Calculated properties

| compound | space group | method | remark | result | measured |
|---|---|---|---|---|---|
| CaSn2 | R-3m, #166 | PET-OMat-S (machine-learned potential) | - | shear modulus (Hill average) 16.37 GPa; Young's modulus (Hill average) 42.21 GPa; elastic constant C11 61.53 GPa; elastic constant C12 22.11 GPa; elastic constant C13 26.86 GPa; elastic constant C33 35.43 GPa | - |
| Al3BP4 | Cm | GFN1-xTB (tight binding) | - | shear modulus (Hill average) 41.98 GPa; Young's modulus (Hill average) 108.0 GPa; Poisson's ratio (Hill average) 0.286; Vickers hardness (empirical estimate) 6.339 GPa; longitudinal speed of sound in a polycrystal 7.713 km/s; transverse speed of sound in a polycrystal 4.224 km/s | - |
| Ni2ZnAl2 | P4/mbm, #127 | PET-OMat-S (machine-learned potential) | - | shear modulus (Hill average) 60.86 GPa; Young's modulus (Hill average) 157.5 GPa; elastic constant C11 204.8 GPa; elastic constant C12 83.78 GPa; elastic constant C13 104.3 GPa; elastic constant C33 157.8 GPa | - |
| ZrCo2As2 | P4/nmm, #129 | MACE-MPA-0 (machine-learned potential) | - | shear modulus (Hill average) 42.17 GPa; Young's modulus (Hill average) 117.2 GPa; elastic constant C11 217.5 GPa; elastic constant C12 140.3 GPa; elastic constant C13 155.8 GPa; elastic constant C33 258.1 GPa | - |
| ScZrIn | I4mm | MACE-MPA-0 (machine-learned potential) | doubtful: it relaxed to a cell whose proportions differ from the given one's by over 8% | shear modulus (Hill average) 39.73 GPa; Young's modulus (Hill average) 102.0 GPa; elastic constant C11 138.6 GPa; elastic constant C12 25.18 GPa; elastic constant C13 69.99 GPa; elastic constant C33 97.78 GPa | - |
| ZrAgAl | I4mm, #107 | EAM (force field) | - | shear modulus (Hill average) 16.63 GPa; Young's modulus (Hill average) 46.74 GPa; elastic constant C11 109.8 GPa; elastic constant C12 65.77 GPa; elastic constant C13 79.57 GPa; elastic constant C33 81.36 GPa | - |
| YLuN2 | P-3m1, #164 | PBEsol | - | shear modulus (Hill average) 138.8 GPa; Young's modulus (Hill average) 330.1 GPa; elastic constant C11 359.2 GPa; elastic constant C12 83.30 GPa; elastic constant C13 86.79 GPa | - |
| CsKO8Cl2 | R-3m, #166 | PBEsol | - | shear modulus (Hill average) 5.43 GPa; Young's modulus (Hill average) 14.49 GPa; elastic constant C11 22.90 GPa; elastic constant C12 11.32 GPa; elastic constant C13 12.74 GPa; elastic constant C33 15.20 GPa | - |
| SrFeRhP2 | I-4m2 | MACE-MPA-0 (machine-learned potential) | - | shear modulus (Hill average) 35.06 GPa; Young's modulus (Hill average) 92.22 GPa; elastic constant C11 179.1 GPa; elastic constant C12 48.99 GPa; elastic constant C13 58.08 GPa; elastic constant C33 93.12 GPa | - |
| PbBi2O6 | P-31m | PBEsol | - | shear modulus (Hill average) 35.74 GPa; Young's modulus (Hill average) 93.90 GPa; elastic constant C11 176.3 GPa; elastic constant C12 97.02 GPa; elastic constant C13 55.23 GPa; elastic constant C33 79.22 GPa | - |
| La2Cu3Pd3Al | P1, #1 | PET-OMat-S (machine-learned potential) | - | shear modulus (Hill average) 23.21 GPa; Young's modulus (Hill average) 64.27 GPa; highest zone-centre vibration of the computed cell 290.0 cm⁻¹; Poisson's ratio (Hill average) 0.384; longitudinal speed of sound in a polycrystal 3.898 km/s; transverse speed of sound in a polycrystal 1.689 km/s | - |
| MnCuPt8Pd6 | Cmmm, #65 | PET-OMat-S (machine-learned potential) | - | shear modulus (Hill average) 57.65 GPa; Young's modulus (Hill average) 156.7 GPa; highest zone-centre vibration of the computed cell 218.3 cm⁻¹; energy of mixing from MnPt4Pd3 and CuPt4Pd3 in the I4/mmm structure 0.753 meV/atom; Poisson's ratio (Hill average) 0.359; longitudinal speed of sound in a polycrystal 4.055 km/s | - |
| BaHfV2O8 | P-3m1, #164 | MACE-MPA-0 (machine-learned potential) | - | shear modulus (Hill average) 29.98 GPa; Young's modulus (Hill average) 78.49 GPa; elastic constant C11 132.9 GPa; elastic constant C12 65.77 GPa; elastic constant C13 36.58 GPa; elastic constant C33 92.64 GPa | - |
| Fe6Co6NiPt | Amm2, #38 | EAM (force field) | - | shear modulus (Hill average) 43.56 GPa; Young's modulus (Hill average) 119.5 GPa; highest zone-centre vibration of the computed cell 302.9 cm⁻¹; Poisson's ratio (Hill average) 0.371; longitudinal speed of sound in a polycrystal 4.664 km/s; transverse speed of sound in a polycrystal 2.110 km/s | - |
| CaLa2Ag6 | P6/mmm, #191 | PET-OMat-S (machine-learned potential) | - | shear modulus (Hill average) 13.53 GPa; Young's modulus (Hill average) 37.00 GPa; elastic constant C11 87.40 GPa; elastic constant C12 59.67 GPa; elastic constant C13 38.14 GPa; elastic constant C33 39.14 GPa | - |
| tetragonal perovskite SnTiO3 | P4mm, #99 | r2SCAN+rVV10 | - | shear modulus (Hill average) 45.10 GPa; Young's modulus (Hill average) 114.9 GPa; elastic constant C11 207.2 GPa; elastic constant C12 94.95 GPa | - |
| cubic SrTiO3 | Pm-3m | r2SCAN | - | shear modulus (Hill average) 121.5 GPa; Young's modulus (Hill average) 300.5 GPa; elastic constant C11 353.5 GPa; elastic constant C12 109.2 GPa; elastic constant C44 121.0 GPa; Poisson's ratio (Hill average) 0.237 | shear modulus 117 GPa (perovskite, isotropic aggregate value), Young's modulus 285 GPa, C11 315.6 GPa (cubic, single crystal, 298 K), C12 102.5 GPa (cubic, single crystal), C44 123.6 GPa (cubic, single crystal), Poisson's ratio 0.23 |
| HgZnSe2 | Cm, #8 | Stillinger-Weber (force field) | - | shear modulus (Hill average) 22.48 GPa; Young's modulus (Hill average) 59.76 GPa; Poisson's ratio (Hill average) 0.329; longitudinal speed of sound in a polycrystal 3.564 km/s; transverse speed of sound in a polycrystal 1.798 km/s; elastic Debye temperature 204.4 K | - |
| Ta3Nb2VAs3P3 | C2 | SevenNet-l3i5 (machine-learned potential) | - | shear modulus (Hill average) 78.48 GPa; Young's modulus (Hill average) 204.3 GPa; Poisson's ratio (Hill average) 0.302 | - |
| W3Si4 | I4/mmm, #139 | PET-MAD-S 1.6 (machine-learned potential) | - | shear modulus (Hill average) 161.5 GPa; Young's modulus (Hill average) 388.4 GPa; elastic constant C11 362.2 GPa; elastic constant C12 134.4 GPa; elastic constant C13 144.5 GPa; elastic constant C33 389.0 GPa | - |
| Al2SnSe | I-42d, #122 | PBEsol | - | shear modulus (Hill average) 24.16 GPa; Young's modulus (Hill average) 62.55 GPa; elastic constant C11 70.46 GPa; elastic constant C12 42.69 GPa; elastic constant C13 39.01 GPa; elastic constant C33 74.19 GPa | - |
| YInSnBr6 | P312, #149 | PET-OMAD-S (machine-learned potential) | - | shear modulus (Hill average) 4.15 GPa; Young's modulus (Hill average) 11.38 GPa; elastic constant C11 26.82 GPa; elastic constant C12 18.81 GPa; elastic constant C13 11.05 GPa; elastic constant C33 13.59 GPa | - |
| CoPd2Ni4 | R3m | EAM (force field) | - | shear modulus (Hill average) 57.78 GPa; Young's modulus (Hill average) 154.0 GPa; elastic constant C11 247.7 GPa; elastic constant C12 114.0 GPa; elastic constant C13 97.39 GPa; elastic constant C33 270.1 GPa | - |
| LaCN2Cl | P21/m, #11 | PET-MAD-S 1.6 (machine-learned potential) | - | shear modulus (Hill average) 35.83 GPa; Young's modulus (Hill average) 92.91 GPa; Poisson's ratio (Hill average) 0.296; longitudinal speed of sound in a polycrystal 5.289 km/s; transverse speed of sound in a polycrystal 2.845 km/s; elastic Debye temperature 374.6 K | - |
| Be2Mg4Te3Se2S | Cm, #8 | PET-OMAD-S (machine-learned potential) | - | shear modulus (Hill average) 16.09 GPa; Young's modulus (Hill average) 43.30 GPa; highest zone-centre vibration of the computed cell 513.2 cm⁻¹; energy of mixing from BeMg2Te2Se and BeMg2SeS2 in the Cm structure -6.564 meV/atom; Poisson's ratio (Hill average) 0.345; longitudinal speed of sound in a polycrystal 4.256 km/s | - |
| Ba3LaY3O9 | R3, #146 | SevenNet-l3i5 (machine-learned potential) | - | shear modulus (Hill average) 41.45 GPa; Young's modulus (Hill average) 109.1 GPa; elastic constant C11 164.1 GPa; elastic constant C12 77.93 GPa; elastic constant C13 53.59 GPa; elastic constant C33 189.4 GPa | - |
| Sc5Sb4S | Immm, #71 | MACE-MPA-0 (machine-learned potential) | - | shear modulus (Hill average) 41.21 GPa; Young's modulus (Hill average) 102.3 GPa; highest zone-centre vibration of the computed cell 222.1 cm⁻¹; Poisson's ratio (Hill average) 0.241; longitudinal speed of sound in a polycrystal 4.856 km/s; transverse speed of sound in a polycrystal 2.836 km/s | - |
| GaSI | Pmn21, #31 | HSE06+D3(BJ) | - | shear modulus (Hill average) 14.18 GPa; Young's modulus (Hill average) 34.98 GPa; Poisson's ratio (Hill average) 0.234 | - |
| CaPtPdIn | F-43m | MACE-MPA-0 (machine-learned potential) | - | shear modulus (Hill average) 16.43 GPa; Young's modulus (Hill average) 46.48 GPa; elastic constant C11 98.46 GPa; elastic constant C12 86.24 GPa; elastic constant C44 31.05 GPa; Poisson's ratio (Hill average) 0.414 | - |
| ScSbSe2Te | Cm, #8 | PET-OMat-S+D3(BJ) (machine-learned potential) | - | shear modulus (Hill average) 22.92 GPa; Young's modulus (Hill average) 57.07 GPa; Poisson's ratio (Hill average) 0.245 | - |
| Ca4Pd2CuAgP4 | Imm2 | PET-OMat-S (machine-learned potential) | - | shear modulus (Hill average) 33.12 GPa; Young's modulus (Hill average) 86.09 GPa; highest zone-centre vibration of the computed cell 332.8 cm⁻¹; energy of mixing from Ca2PdCuP2 and Ca2PdAgP2 in the P-6m2 structure -5.285 meV/atom; Poisson's ratio (Hill average) 0.300; longitudinal speed of sound in a polycrystal 5.021 km/s | - |
| Cs4SeSO6 | P3m1, #156 | SevenNet-l3i5 (machine-learned potential) | - | shear modulus (Hill average) 4.57 GPa; Young's modulus (Hill average) 12.65 GPa; highest zone-centre vibration of the computed cell 850.5 cm⁻¹; energy of mixing from Cs2SO3 and Cs2SeO3 in the P-3m1 structure 5.185 meV/atom; Poisson's ratio (Hill average) 0.383; longitudinal speed of sound in a polycrystal 2.441 km/s | - |